PtAu [P4/mmm] was studied in PET-OMat-S (machine-learned potential), where its volume equals 17 Å³ per atom. Within PBE, NiFe intermetallic [P2/m, no. 10] is found to have a volume of 11 Å³ per atom. Experimentally, NiFe (P4/mmm) has a volume of 11.49 Å³/atom (diffraction). K2PtC2 (potassium platinum carbide) [P-3m1, no. 164] was studied in PET-MAD-S 1.6 (machine-learned potential), where its volume equals 23 Å³ per atom. Hf2ZrSTe4Se [Cm] was studied in r2SCAN+D3(BJ), where its volume equals 29 Å³ per atom. tetragonal STO was studied in PBEsol, where its volume equals 12 Å³ per atom. Experimentally, it has a volume of 11.84 Å³/atom (diffraction). Within EAM (force field), Co2Ni3Cu2 intermetallic [R3m, no. 160] is found to have a volume of 11 Å³ per atom. reidite (zirconium orthosilicate) [I41/a, no. 88] was studied in PBEsol, where its volume equals 10 Å³ per atom. As measured, it has a volume of 10.09 Å³/atom (diffraction). SrPd5 intermetallic [P6/mmm, no. 191] was studied in MACE-MPA-0 (machine-learned potential), where its volume equals 19 Å³ per atom. When it is measured, the volume is 18.37 Å³/atom (diffraction).